Relaxed structures from a DFT study of interstitial C in BeO (P63mc)

They can include metastable forms and reference structures, such as a clean host or a free molecule. Learned potentials proposed many of the starting structures, and made any amorphous part.

A periodic cell (Be112CO112, charge +2), relaxed in r2SCAN:
225
Lattice="-1.3454 11.6517 -4.3705 -9.4179 6.991 4.3705 9.4179 -2.3303 8.741" pbc="T T T"
O -1.337 8.549 -2.72
O -2.694 10.867 -2.717
O -0.009 10.872 -2.733
O -4.042 13.194 -2.705
Be -1.356 10.094 -2.185
Be -2.692 12.418 -2.18
O -6.73 14.747 -0.552
O -0.009 3.103 -0.538
O -1.346 5.438 -0.536
O -2.675 7.789 -0.53
O 0.007 7.77 -0.531
O -4.031 10.093 -0.522
O -1.337 10.103 -0.529
O 1.336 10.096 -0.543
O -5.382 12.414 -0.515
O -2.7 12.422 -0.533
Be 0 1.552 -0.004
Be -1.335 3.883 -0.006
Be 0.004 6.209 -0.005
Be -2.662 6.259 0.005
Be -4.032 8.55 0.007
Be 1.348 8.53 0.003
Be -1.338 8.552 0.003
Be -5.38 10.863 0.017
Be -2.695 10.872 0.004
Be -0.012 10.878 -0.002
Be -6.729 13.193 0.006
Be -4.043 13.195 0.007
Be -1.378 13.206 -0.007
Be -8.071 15.518 -0.01
Be -5.387 15.516 -0.011
Be -9.427 17.863 -0.014
O -0.009 1.551 1.643
O -4.045 3.881 1.629
O -1.361 3.876 1.639
O 1.333 3.884 1.639
O -0.003 6.207 1.645
O -1.355 13.2 1.646
O -8.072 15.529 1.643
O -5.385 15.526 1.643
O -5.384 6.213 1.656
O -2.692 6.215 1.658
O 2.687 6.216 1.651
O -6.728 8.536 1.661
O -4.037 8.539 1.66
O -1.341 8.546 1.658
O 1.356 8.558 1.659
O 4.024 8.558 1.659
O -8.071 10.869 1.66
O -5.383 10.868 1.662
O -2.692 10.871 1.653
O 0.015 10.876 1.661
O -9.417 13.204 1.655
O -6.728 13.204 1.654
O -4.039 13.2 1.654
O 2.689 11.183 2.149
Be -8.137 17.052 2.14
Be 1.318 0.772 2.16
Be -2.693 3.092 2.189
Be -0.011 3.105 2.176
Be 2.68 3.136 2.157
Be -4.042 5.448 2.193
Be -1.351 5.427 2.181
Be 1.339 5.433 2.18
Be 4.036 5.438 2.179
Be -0.021 7.737 2.188
Be 2.689 7.749 2.205
Be -5.382 7.771 2.189
Be -2.694 7.768 2.19
Be -6.728 10.093 2.188
Be -4.041 10.094 2.188
Be -1.372 10.094 2.192
Be -8.072 12.424 2.186
Be -5.384 12.423 2.185
Be -2.699 12.424 2.184
Be -0.013 12.445 2.165
Be -9.423 14.749 2.185
Be -6.73 14.746 2.184
Be -4.036 14.743 2.185
Be 1.193 10.002 2.288
Be 4.184 10.001 2.289
C 2.69 11.658 3.441
Be 4.036 -0.8 3.795
O 1.316 0.768 3.806
O -2.702 3.096 3.831
O -0.01 3.1 3.829
O 2.678 3.135 3.798
O 5.392 3.134 3.799
O -6.719 5.434 3.849
O -4.049 5.431 3.848
O -1.36 5.414 3.829
O 1.334 5.431 3.831
O 4.039 5.429 3.831
O -0.032 7.709 3.835
O 5.412 7.712 3.836
O -8.072 7.765 3.84
O -2.698 7.762 3.841
O -6.734 10.097 3.84
O -4.041 10.095 3.839
O -1.356 10.094 3.838
O -8.072 12.43 3.834
O -5.385 12.43 3.834
O -2.689 12.426 3.832
O 0.034 12.424 3.824
O -6.728 14.764 3.839
O -4.044 14.759 3.839
O 2.688 7.728 3.854
O -5.386 7.759 3.859
O 1.242 9.925 3.893
O 4.135 9.924 3.893
O 4.035 0.778 3.973
Be 2.555 1.631 4.286
Be -1.359 3.871 4.367
Be 1.321 3.898 4.361
Be 4.036 3.894 4.354
Be -5.384 6.209 4.356
Be -2.687 6.206 4.356
Be -0.024 6.177 4.373
Be 2.687 6.18 4.377
Be 5.401 6.18 4.373
Be 1.296 8.413 4.415
Be 4.083 8.412 4.416
Be -4.032 8.548 4.357
Be -1.352 8.531 4.369
Be 6.737 8.528 4.374
Be -6.738 8.552 4.356
Be -0.025 10.845 4.409
Be 5.404 10.842 4.41
Be -8.081 10.878 4.362
Be -5.387 10.879 4.358
Be -2.697 10.874 4.365
Be -6.728 13.2 4.369
Be -4.039 13.199 4.365
Be -1.36 13.205 4.364
Be -5.386 15.519 4.374
Be -2.697 15.53 4.371
Be 2.69 10.456 4.532
Be 4.035 0.968 5.748
O 2.619 1.626 5.908
O 5.452 1.626 5.909
O 6.709 -0.781 6.031
O -1.356 3.875 6.021
O 1.326 3.898 6.011
O 4.035 3.884 6.011
O 6.743 3.902 6.012
O -2.687 6.207 6.009
O -0.011 6.203 6.024
O 2.687 6.195 6.027
O 5.389 6.2 6.024
O -6.731 8.548 6.029
O -4.038 8.548 6.031
O -1.343 8.54 6.016
O 1.341 8.503 6.05
O -5.386 10.88 6.006
O -2.684 10.875 6.011
O 0.002 10.867 6.035
O -4.035 13.199 6.014
O -1.339 13.201 6.01
O 1.349 13.203 5.999
O -2.696 15.531 6.025
O -5.385 6.229 6.124
O 4.039 8.502 6.051
O 2.689 10.808 6.065
Be 6.737 0.789 6.537
Be -0.009 3.108 6.55
Be 2.67 3.154 6.54
Be 5.401 3.155 6.54
Be -3.978 5.399 6.51
Be -5.384 7.83 6.465
Be -2.67 7.758 6.532
Be -4.033 10.128 6.529
Be -2.684 12.424 6.549
Be 2.687 12.403 6.542
Be 8.078 3.111 6.553
Be -1.34 5.423 6.554
Be 1.335 5.441 6.561
Be 4.039 5.442 6.558
Be 6.74 5.446 6.558
Be -0.01 7.748 6.571
Be 2.691 7.736 6.586
Be 5.391 7.745 6.576
Be -1.349 10.092 6.559
Be 1.321 10.059 6.601
Be 4.056 10.056 6.601
Be -0.007 12.418 6.562
Be -4.019 14.728 6.56
Be -1.345 14.753 6.556
O 4.036 1.254 7.953
O 8.08 -1.561 8.208
O 6.689 0.771 8.196
O -0.007 3.106 8.204
O 2.651 3.18 8.203
O 5.42 3.181 8.203
O -4.03 5.432 8.198
O -1.356 5.432 8.21
O 1.331 5.455 8.213
O 4.038 5.451 8.209
O -2.664 7.755 8.178
O -0.001 7.763 8.215
O 2.691 7.762 8.226
O -1.343 10.091 8.207
O 1.339 10.085 8.226
O -2.673 12.422 8.198
O 0.006 12.423 8.202
O -1.34 14.752 8.202
Be 1.313 3.926 8.745
Be 4.036 3.925 8.745
Be -2.681 6.212 8.74
Be -0.007 6.218 8.745
Be -1.319 8.546 8.741
Be -3.902 8.621 8.658
Be -2.668 10.892 8.734
Be 0.002 10.87 8.749
Be -1.336 13.203 8.74
Be 2.562 1.7 8.778
Be 5.507 1.7 8.779
Be 2.688 6.217 8.751
Be 1.347 8.533 8.757
O 1.342 3.883 10.398
O -0.004 6.21 10.395
O -1.342 8.541 10.391
Be 2.692 3.118 10.935
Be -1.322 5.429 10.933
Be 1.345 5.438 10.93
Be 0.004 7.765 10.927

A periodic cell (Be112CO112, charge +4), relaxed in r2SCAN with forces of up to 0.14 eV/Å left:
225
Lattice="-1.3454 11.6517 -4.3705 -9.4179 6.991 4.3705 9.4179 -2.3303 8.741" pbc="T T T"
Be -2.8 12.36 -3.02
O -2.69 10.819 -2.783
O 0.006 10.804 -2.805
O -4.057 13.224 -2.767
O -1.348 8.512 -2.734
Be -1.344 10.025 -2.231
C -1.251 12.571 -1.195
O -1.342 10.055 -0.552
O -0.002 3.134 -0.538
O -1.351 5.44 -0.528
O -2.697 7.761 -0.54
O 0.003 7.755 -0.536
O -4.007 10.121 -0.539
O 1.326 10.101 -0.544
O -5.37 12.438 -0.543
O -2.366 12.455 -0.532
O -6.717 14.752 -0.533
Be -9.412 17.698 -0.083
Be -1.359 3.906 -0.008
Be -2.704 6.213 -0.006
Be 0 6.21 0.001
Be -4.039 8.525 -0.004
Be -1.345 8.477 0.002
Be 1.35 8.518 0.003
Be -5.371 10.877 0.004
Be 2.679 10.874 0.003
Be -6.771 13.205 -0.001
Be -8.066 15.504 -0.002
Be -2.67 10.692 0.075
Be -0.004 10.687 0.071
Be -4.304 13.36 0.085
Be 1.483 0.695 1.315
O -5.377 6.216 1.646
O -2.696 6.225 1.648
O -1.346 8.547 1.649
O 1.338 8.548 1.649
O 4.024 8.549 1.648
O -4.03 8.559 1.642
O -8.066 10.883 1.645
O -5.372 10.885 1.646
O -0.014 10.879 1.649
O 2.671 10.88 1.644
O -6.719 13.204 1.647
O -4.02 13.218 1.627
O -8.068 15.523 1.648
O -4.032 3.887 1.652
O -1.344 3.884 1.665
O 1.33 3.88 1.666
O -0.003 6.217 1.66
O 2.686 6.222 1.653
O -6.722 8.55 1.668
O -2.683 10.883 1.654
O -9.418 13.195 1.654
O -5.38 15.54 1.651
O -1.362 13.262 1.799
O 0.035 1.345 1.943
Be -2.704 3.119 2.177
Be 2.695 3.116 2.181
Be -4.034 5.444 2.179
Be 4.027 5.44 2.191
Be -1.367 5.498 2.187
Be 1.358 5.489 2.196
Be -5.351 7.762 2.167
Be -2.692 7.778 2.189
Be 0 7.777 2.198
Be 2.682 7.775 2.189
Be -6.718 10.124 2.169
Be -4.047 10.095 2.203
Be -1.346 10.083 2.226
Be 1.347 10.089 2.204
Be 3.998 10.091 2.174
Be -8.071 12.443 2.187
Be -5.399 12.421 2.203
Be 0.014 12.42 2.226
Be -9.412 14.737 2.18
Be -6.728 14.757 2.189
Be -4.048 14.789 2.226
Be -8.056 17.065 2.172
Be -0.008 3.389 2.28
Be -2.722 12.405 2.26
Be -9.416 8.573 3.67
O 1.196 0.728 3.761
O 4.007 0.784 3.826
O -2.684 3.122 3.846
O 2.662 3.108 3.839
O 5.362 3.103 3.838
O -6.703 5.41 3.812
O -4.034 5.449 3.835
O 4.018 5.435 3.841
O -1.36 5.48 3.842
O 1.342 5.457 3.848
O 5.357 7.748 3.822
O -5.358 7.769 3.811
O -2.689 7.784 3.838
O -0.003 7.778 3.846
O 2.682 7.775 3.84
O -6.722 10.13 3.818
O -4.04 10.103 3.84
O -1.352 10.103 3.847
O 1.334 10.102 3.839
O 4.012 10.101 3.821
O -8.071 12.43 3.841
O -5.38 12.44 3.834
O 0 12.427 3.845
O -6.73 14.761 3.834
O -0.025 3.204 3.89
O -2.705 12.425 3.86
O -4.037 14.766 3.851
O -8.065 7.761 3.983
Be 6.719 8.389 4.3
Be -6.592 8.631 4.299
Be 5.392 1.561 4.368
Be 2.852 1.662 4.427
Be -4.075 3.929 4.378
Be 4.05 3.908 4.378
Be -1.42 4.011 4.418
Be 1.386 3.958 4.429
Be -5.372 6.216 4.361
Be 0 6.248 4.39
Be 2.691 6.236 4.383
Be 5.363 6.189 4.372
Be -2.706 6.253 4.381
Be 4.014 8.541 4.365
Be -4.013 8.555 4.375
Be -1.344 8.552 4.387
Be 1.339 8.552 4.38
Be -8.066 10.896 4.366
Be -5.366 10.901 4.376
Be -2.695 10.868 4.397
Be -0.006 10.871 4.389
Be 2.66 10.88 4.373
Be -6.726 13.213 4.374
Be -4.045 13.207 4.392
Be -1.348 13.191 4.392
Be 1.342 13.201 4.382
Be -5.397 15.54 4.374
Be -2.709 15.537 4.398
Be -0.283 1.985 4.777
O 6.714 -0.777 6.041
O 2.666 1.557 6
O 5.363 1.551 6.014
O 4.02 3.882 6.024
O 6.716 3.875 6.022
O -5.389 6.216 6.014
O -2.694 6.22 6.034
O -0.004 6.221 6.048
O 2.686 6.224 6.036
O 5.373 6.21 6.024
O -4.038 8.544 6.024
O -1.346 8.543 6.036
O 1.344 8.545 6.033
O -6.692 8.564 5.952
O 4.042 8.551 6.018
O -5.397 10.879 6.024
O -2.7 10.868 6.032
O -0.004 10.869 6.028
O 2.69 10.871 6.021
O -4.047 13.201 6.026
O -1.35 13.189 6.022
O 1.349 13.195 6.022
O -1.348 3.899 6.051
O 1.338 3.905 6.061
O -2.71 15.532 6.051
Be 6.71 0.8 6.541
Be 6.713 5.418 6.548
Be -5.367 7.763 6.543
Be 5.365 7.753 6.546
Be 4.02 10.092 6.54
Be -1.351 14.721 6.526
Be 4.035 0.769 6.566
Be 2.69 3.124 6.585
Be 5.372 3.108 6.553
Be 8.061 3.121 6.555
Be -4.04 5.446 6.561
Be 4.029 5.439 6.557
Be -1.354 5.474 6.58
Be 1.351 5.471 6.578
Be -2.692 7.778 6.561
Be -0.002 7.782 6.562
Be 2.688 7.777 6.558
Be -4.042 10.099 6.558
Be -1.35 10.098 6.563
Be 1.337 10.097 6.554
Be -2.703 12.414 6.56
Be 0.002 12.412 6.556
Be 2.69 12.421 6.55
Be -4.077 14.735 6.55
Be 0.01 3.198 6.694
O 4.028 0.781 8.204
O 6.718 0.803 8.193
O 2.685 3.109 8.218
O 5.37 3.112 8.202
O -4.049 5.446 8.21
O 4.032 5.445 8.209
O -2.701 7.768 8.215
O -0.002 7.76 8.241
O 2.707 7.777 8.215
O -1.353 10.094 8.212
O 1.343 10.093 8.207
O -2.707 12.413 8.209
O 0.005 12.412 8.207
O -1.35 14.708 8.166
O -0.003 3.134 8.278
O -1.345 5.45 8.254
O 1.338 5.451 8.255
O 8.072 -1.555 8.37
Be 6.599 -0.697 8.68
Be 5.358 1.578 8.738
Be 4.037 3.888 8.739
Be -2.715 6.229 8.739
Be -0.002 6.226 8.692
Be 2.707 6.231 8.737
Be -1.358 8.554 8.736
Be 1.354 8.551 8.734
Be -2.701 10.863 8.741
Be -0.007 10.86 8.741
Be -1.351 13.136 8.727
Be 1.361 3.884 8.766
O 1.355 3.879 10.42
O -1.356 8.548 10.389
O -0.004 6.192 10.612
Be -1.427 5.396 10.848
Be 1.422 5.395 10.845
Be 2.723 3.079 10.911
Be -0.002 7.877 10.894

A periodic cell (Be112CO112), relaxed in r2SCAN:
225
Lattice="-1.3454 11.6517 -4.3705 -9.4179 6.991 4.3705 9.4179 -2.3303 8.741" pbc="T T T"
O -1.347 8.521 -2.715
O -2.75 10.762 -2.719
O 0.057 10.765 -2.718
O -4.057 13.187 -2.698
Be -1.345 10.07 -2.175
Be -2.876 12.254 -2.034
O 0 3.25 -0.719
O -1.356 5.474 -0.551
O -2.699 7.775 -0.534
O 0.003 7.778 -0.535
O -4.053 10.076 -0.522
O -1.346 10.097 -0.517
O 1.364 10.078 -0.521
O -5.399 12.421 -0.525
O -6.723 14.757 -0.537
O -2.767 12.377 -0.401
Be -0.001 1.673 -0.322
Be -1.347 3.925 -0.039
Be -2.699 6.228 -0.003
Be 0 6.232 -0.009
Be -4.049 8.533 0.008
Be -1.347 8.543 0.003
Be 1.358 8.537 0.006
Be -5.389 10.867 0.006
Be 2.702 10.868 0.01
Be -6.733 13.205 -0.001
Be -4.07 13.202 0.048
Be -1.345 13.158 0.012
Be -8.068 15.53 -0.002
Be -9.412 17.857 0.001
Be -2.708 10.834 0.055
Be 0.018 10.833 0.057
O -0.001 2.099 1.17
O -1.385 3.993 1.641
O 1.386 3.991 1.642
O -2.711 6.245 1.65
O 0.001 6.244 1.649
O -6.726 8.545 1.638
O -8.048 10.895 1.603
O -9.418 13.203 1.641
O -6.72 13.203 1.649
O -8.052 15.5 1.649
O -4.035 3.884 1.653
O -5.385 6.212 1.652
O 2.711 6.246 1.651
O -4.048 8.544 1.659
O -1.349 8.545 1.657
O 1.353 8.548 1.658
O 4.046 8.555 1.653
O -5.383 10.871 1.658
O -2.695 10.851 1.69
O 0.002 10.851 1.691
O 2.697 10.874 1.661
O -4.051 13.207 1.685
O -1.345 13.198 1.66
O -5.373 15.532 1.651
C 0 1.097 1.993
Be -2.684 3.107 2.185
Be 2.685 3.104 2.186
Be 0.001 3.37 2.151
Be -4.039 5.44 2.185
Be 4.038 5.438 2.184
Be -1.37 5.501 2.184
Be 1.372 5.5 2.185
Be -5.389 7.765 2.191
Be -2.702 7.781 2.191
Be 0.002 7.782 2.188
Be 2.705 7.784 2.19
Be -6.731 10.097 2.177
Be -4.048 10.09 2.203
Be -1.347 10.087 2.213
Be 1.356 10.094 2.203
Be 4.045 10.103 2.192
Be -8.068 12.439 2.171
Be -5.388 12.422 2.198
Be -2.696 12.42 2.194
Be 0.006 12.42 2.195
Be -6.712 14.745 2.186
Be -9.414 14.751 2.183
Be -4.034 14.757 2.193
Be -8.034 17.029 2.191
Be 1.531 0.606 2.342
O 4.056 0.77 3.848
O -2.69 3.099 3.84
O 0 3.081 3.78
O 2.69 3.095 3.84
O 5.381 3.105 3.837
O -6.722 5.432 3.831
O -4.034 5.436 3.836
O -1.344 5.442 3.837
O 1.344 5.44 3.838
O 4.032 5.432 3.834
O -8.073 7.763 3.796
O -5.391 7.766 3.842
O -2.694 7.768 3.841
O 0.001 7.77 3.839
O 2.693 7.769 3.839
O 5.377 7.762 3.831
O -6.74 10.098 3.836
O -4.045 10.094 3.849
O 1.353 10.095 3.848
O 4.048 10.099 3.844
O -5.383 12.423 3.846
O -2.69 12.424 3.844
O 0.002 12.425 3.844
O -8.062 12.463 3.822
O -6.713 14.761 3.837
O -4.032 14.758 3.841
O -1.347 10.093 3.854
O 1.423 0.724 3.972
Be -8.07 10.914 4.332
Be 2.726 1.547 4.42
Be 5.391 1.552 4.373
Be -4.034 3.883 4.369
Be -1.352 3.875 4.361
Be 1.353 3.873 4.362
Be 4.035 3.879 4.369
Be -5.381 6.211 4.372
Be -2.692 6.214 4.373
Be 0 6.217 4.372
Be 2.692 6.213 4.372
Be 5.377 6.207 4.368
Be -6.749 8.54 4.386
Be -4.044 8.541 4.374
Be -1.346 8.542 4.377
Be 1.347 8.543 4.374
Be 4.039 8.543 4.373
Be 6.721 8.535 4.371
Be -5.39 10.87 4.378
Be -2.696 10.871 4.377
Be 0.003 10.872 4.375
Be 2.7 10.872 4.377
Be -6.718 13.217 4.371
Be -4.035 13.202 4.373
Be -1.344 13.201 4.373
Be 1.349 13.201 4.373
Be -5.373 15.538 4.374
Be -2.687 15.531 4.366
O 6.728 -0.771 6.008
O 5.385 1.551 6.024
O -1.34 3.875 6.011
O 1.341 3.873 6.012
O 4.029 3.872 6.02
O 6.718 3.884 6.016
O -5.368 6.202 6.027
O -2.686 6.209 6.02
O 0 6.21 6.02
O 2.685 6.204 6.019
O 5.359 6.177 6.019
O -6.705 8.524 6.044
O -4.028 8.541 6.022
O -1.345 8.542 6.022
O 1.342 8.541 6.022
O 4.024 8.533 6.025
O -5.382 10.871 6.026
O -2.695 10.875 6.024
O -0.003 10.877 6.021
O 2.683 10.873 6.024
O -4.034 13.203 6.022
O -1.345 13.205 6.024
O 1.347 13.202 6.022
O -2.688 15.53 6.014
O 2.707 1.552 6.056
Be 6.732 0.78 6.546
Be 8.066 3.119 6.539
Be -1.342 5.431 6.548
Be 1.342 5.429 6.549
Be -0.001 7.766 6.55
Be -1.348 10.101 6.55
Be 4.048 0.774 6.572
Be 0 3.098 6.554
Be 2.691 3.101 6.564
Be 5.379 3.103 6.555
Be -4.026 5.431 6.557
Be 4.024 5.416 6.555
Be 6.72 5.428 6.555
Be 5.342 7.706 6.561
Be -5.354 7.763 6.563
Be -2.687 7.764 6.55
Be 2.684 7.759 6.551
Be -4.037 10.096 6.557
Be 1.338 10.099 6.55
Be 4.011 10.095 6.562
Be -2.69 12.428 6.557
Be 0.001 12.43 6.556
Be 2.694 12.428 6.555
Be -4.035 14.755 6.555
Be -1.345 14.757 6.558
O 8.072 -1.557 8.167
O 4.045 0.773 8.218
O 6.739 0.78 8.205
O 0.001 3.102 8.203
O 2.689 3.104 8.21
O 5.381 3.106 8.207
O -4.027 5.435 8.207
O -1.343 5.433 8.199
O 1.343 5.431 8.2
O 4.029 5.425 8.206
O -2.69 7.766 8.194
O 0 7.769 8.197
O 2.69 7.76 8.196
O -1.349 10.107 8.194
O 1.341 10.105 8.194
O -2.692 12.43 8.207
O 0 12.431 8.205
O -1.345 14.759 8.211
Be 5.389 1.553 8.745
Be 1.344 3.877 8.736
Be 4.034 3.878 8.744
Be -2.688 6.215 8.731
Be 0.001 6.212 8.725
Be 2.69 6.21 8.731
Be -1.355 8.555 8.711
Be 1.356 8.553 8.713
Be -2.694 10.878 8.737
Be -0.003 10.878 8.732
Be -1.346 13.203 8.746
Be 6.75 -0.778 8.757
O -1.368 8.567 10.341
O 1.345 3.876 10.383
O 0.001 6.221 10.377
Be 0 7.833 10.816
Be 2.692 3.102 10.925
Be -1.36 5.427 10.894
Be 1.361 5.426 10.895

A periodic cell (Be112CO112, charge -2), relaxed in r2SCAN:
225
Lattice="-1.3454 11.6517 -4.3705 -9.4179 6.991 4.3705 9.4179 -2.3303 8.741" pbc="T T T"
O -1.25 8.55 -2.708
O -2.682 10.93 -2.727
O -0.003 10.883 -2.712
O -4.038 13.233 -2.716
Be -1.377 10.077 -2.179
Be -2.686 12.446 -2.181
Be -3.984 8.507 -0.652
O 0.006 3.097 -0.527
O -1.318 5.405 -0.51
O 0.039 7.765 -0.515
O -1.35 10.1 -0.52
O 1.347 10.104 -0.531
O -5.399 12.467 -0.522
O -2.68 12.458 -0.526
O -6.725 14.775 -0.529
O -2.568 7.694 -0.426
O -4.05 10.233 -0.427
Be -0.006 1.547 0.007
Be -1.337 3.877 0.009
Be -2.674 6.207 0.035
Be 0.001 6.215 0.006
Be -1.333 8.532 0.033
Be 1.352 8.547 0.006
Be -5.391 10.889 0.04
Be -2.699 10.883 0.034
Be -0.01 10.873 -0.006
Be -6.733 13.219 0.003
Be -4.039 13.209 -0.003
Be -8.076 15.537 0.007
Be -9.438 17.855 0.011
O 2.676 6.227 1.623
O 4.028 8.561 1.625
O 0.008 10.875 1.645
O 2.689 10.883 1.648
O -1.345 13.209 1.648
O 0.005 1.572 1.655
O -4.035 3.89 1.659
O -1.34 3.886 1.662
O 1.346 3.892 1.653
O -5.389 6.194 1.693
O -2.689 6.191 1.69
O 0.001 6.218 1.66
O -1.32 8.55 1.684
O -6.756 8.555 1.695
O 1.355 8.551 1.658
O -8.078 10.873 1.658
O -5.406 10.889 1.683
O -2.673 10.885 1.679
O -9.402 13.197 1.657
O -6.729 13.213 1.656
O -4.037 13.21 1.651
O -8.048 15.54 1.657
O -5.379 15.541 1.654
O -4.038 8.537 1.782
Be 4.006 5.427 2.129
Be 1.34 0.776 2.187
Be -2.69 3.12 2.189
Be 0.004 3.115 2.19
Be 2.693 3.11 2.188
Be -4.038 5.445 2.203
Be -1.347 5.444 2.196
Be 1.342 5.445 2.187
Be -5.355 7.786 2.173
Be -2.719 7.784 2.168
Be 0.003 7.773 2.198
Be 2.695 7.772 2.186
Be -6.733 10.098 2.2
Be -4.042 10.056 2.157
Be -1.339 10.092 2.186
Be 1.348 10.102 2.187
Be 4.033 10.109 2.185
Be -8.073 12.427 2.184
Be -5.386 12.427 2.185
Be -2.69 12.424 2.181
Be 0.005 12.423 2.171
Be -9.397 14.76 2.199
Be -6.724 14.764 2.183
Be -4.038 14.762 2.177
Be -8.083 17.091 2.187
O 3.993 5.437 3.737
O 5.372 7.803 3.749
O 1.348 0.782 3.837
O 4.039 0.789 3.836
O -2.689 3.12 3.841
O 0.005 3.117 3.839
O 2.692 3.113 3.832
O 5.386 3.127 3.821
O -1.344 5.438 3.846
O 1.336 5.44 3.828
O 0.011 7.766 3.848
O 2.692 7.774 3.832
O -6.737 10.097 3.849
O -4.046 10.107 3.835
O -1.331 10.091 3.829
O 1.351 10.101 3.837
O 4.033 10.113 3.826
O -8.069 12.424 3.836
O -5.386 12.437 3.832
O -2.686 12.436 3.825
O 0.01 12.419 3.813
O -6.72 14.767 3.83
O -4.037 14.769 3.824
O -6.738 5.438 3.851
O -4.04 5.44 3.857
O -8.086 7.76 3.851
O -5.402 7.76 3.867
O -2.676 7.761 3.864
Be 5.459 6.173 3.965
Be -4.04 8.544 4.345
Be -2.694 10.851 4.324
Be -4.039 13.211 4.345
Be -1.322 13.22 4.322
Be 4.031 -0.763 4.37
Be 0.003 1.562 4.368
Be 2.694 1.565 4.368
Be 5.385 1.582 4.376
Be -4.036 3.891 4.374
Be -1.343 3.89 4.37
Be 1.353 3.894 4.371
Be 4.053 3.926 4.383
Be -5.393 6.221 4.377
Be -2.692 6.222 4.375
Be 0 6.215 4.377
Be 2.698 6.215 4.381
Be -6.733 8.538 4.377
Be -1.342 8.539 4.373
Be 1.354 8.545 4.386
Be 4.043 8.544 4.382
Be 6.707 8.524 4.379
Be -8.073 10.874 4.375
Be -5.38 10.869 4.354
Be 0.001 10.873 4.367
Be 2.693 10.885 4.373
Be -6.734 13.213 4.356
Be -5.386 15.546 4.357
O 5.906 5.839 5.291
O -2.685 10.827 5.938
O -1.296 13.232 5.931
O 6.721 -0.772 6.018
O 2.685 1.548 6.015
O 5.376 1.552 6.024
O 6.782 3.781 6.049
O -1.354 3.887 6.018
O 1.329 3.88 6.019
O 4.001 3.859 6.021
O -5.39 6.218 6.031
O -2.707 6.219 6.029
O -0.043 6.216 6.025
O 2.563 6.209 6.012
O -6.733 8.548 6.03
O -4.042 8.545 6.019
O -1.344 8.542 6.026
O 1.335 8.555 6.029
O 3.981 8.665 6.01
O -5.387 10.868 5.997
O -0.003 10.88 6.015
O 2.669 10.917 6.022
O -4.035 13.211 5.981
O 1.346 13.213 6.021
O -2.684 15.547 5.993
C 5.219 6.309 6.439
Be -2.615 12.389 6.385
Be -0.003 3.112 6.543
Be 6.748 5.428 6.529
Be -4.03 10.104 6.537
Be -4.037 14.793 6.504
Be -1.344 14.756 6.541
Be 4.038 0.789 6.554
Be 6.725 0.787 6.558
Be 2.686 3.101 6.558
Be 5.389 3.144 6.567
Be 8.088 3.08 6.576
Be -4.046 5.446 6.555
Be -1.368 5.445 6.555
Be 1.294 5.441 6.564
Be -5.382 7.776 6.554
Be -2.696 7.778 6.553
Be 0 7.771 6.56
Be 2.725 7.753 6.554
Be 5.34 7.91 6.643
Be -1.347 10.096 6.556
Be 1.344 10.103 6.557
Be 4.011 10.148 6.562
Be 0.005 12.433 6.552
Be 2.685 12.45 6.56
Be 3.886 5.411 6.665
O -2.503 12.334 7.899
O 8.066 -1.549 8.204
O 4.037 0.783 8.206
O 6.728 0.782 8.211
O -0.003 3.12 8.182
O 2.671 3.087 8.214
O 5.376 3.112 8.229
O -4.043 5.448 8.204
O -1.364 5.446 8.204
O 1.305 5.439 8.221
O -2.695 7.776 8.207
O -0.001 7.763 8.212
O 2.687 7.769 8.219
O -1.33 10.078 8.203
O 1.349 10.099 8.209
O 0.031 12.426 8.2
O -1.357 14.751 8.193
O 3.905 5.377 8.328
Be 6.723 -0.772 8.743
Be 2.689 1.554 8.74
Be 5.382 1.569 8.743
Be -1.341 3.893 8.724
Be 1.345 3.891 8.74
Be -2.699 6.227 8.741
Be -0.012 6.215 8.748
Be 1.35 8.542 8.739
Be -1.342 8.551 8.747
Be -2.69 10.927 8.742
Be -0.001 10.874 8.741
Be -1.371 13.181 8.724
Be 4.022 3.883 8.787
Be 2.672 6.216 8.792
O 1.344 3.891 10.395
O -0.008 6.209 10.4
O -1.331 8.516 10.398
Be 2.686 3.112 10.94
Be -1.351 5.442 10.93
Be 1.34 5.437 10.942
Be 0.001 7.758 10.931
